Calculated properties

1. cubic BeZn3Se4 (P-43m): r²SCAN temperature coefficient of the band gap at 300 K -0.49 meV/K, zero-point renormalization of the band gap -105 meV, band gap renormalization at 300 K -204 meV, thermal shift of the energy gap on going from 0 to 300 K -99 meV, average electronic dielectric constant 6.20
2. orthorhombic TiZnO3 (Cmc21): r²SCAN electron-phonon contribution to the band gap temperature coefficient at 300 K (fixed lattice) -0.70 meV/K, zero-point vibrational correction to the bandgap without lattice expansion -604 meV, electron-phonon renormalization of the band gap at 300 K (fixed lattice) -713 meV
3. 4H-SiC (P63mc): r²SCAN temperature coefficient of the band gap at 300 K -0.22 meV/K, zero-point renormalization of the band gap -209 meV, band gap renormalization at 300 K -241 meV, thermal shift of the energy gap on going from 0 to 300 K -32 meV, average electronic dielectric constant 6.60; vs experiment: electronic permittivity = 6.78 (4-layer polytype, along c, fit to measured refractive indices)
4. monoclinic TaSrF7 (P21/m): r²SCAN electron-phonon contribution to the band gap temperature coefficient at 300 K (fixed lattice) -2.50 meV/K, zero-point vibrational correction to the bandgap without lattice expansion -1230 meV, electron-phonon renormalization of the band gap at 300 K (fixed lattice) -1698 meV
5. half-Heusler YNiBi (F-43m): r²SCAN temperature coefficient of the band gap at 300 K -0.18 meV/K, zero-point renormalization of the band gap -21 meV, band gap renormalization at 300 K -60 meV, thermal shift of the energy gap on going from 0 to 300 K -39 meV, average electronic dielectric constant 19.60
6. cubic MgTm2Se4 (Fd-3m): r²SCAN (remark: 4f levels left out) temperature coefficient of the band gap at 300 K -0.24 meV/K, zero-point renormalization of the band gap -91 meV, band gap renormalization at 300 K -135 meV, thermal shift of the energy gap on going from 0 to 300 K -44 meV, average electronic dielectric constant 5.60
7. BaSiO3 (P212121): r²SCAN electron-phonon contribution to the band gap temperature coefficient at 300 K (fixed lattice) -1.48 meV/K, zero-point vibrational correction to the bandgap without lattice expansion -623 meV, electron-phonon renormalization of the band gap at 300 K (fixed lattice) -921 meV
8. YAl3N4 (Cm): r²SCAN temperature coefficient of the band gap at 300 K -0.75 meV/K, zero-point renormalization of the band gap -394 meV, band gap renormalization at 300 K -537 meV, thermal shift of the energy gap on going from 0 to 300 K -143 meV, average electronic dielectric constant 5.00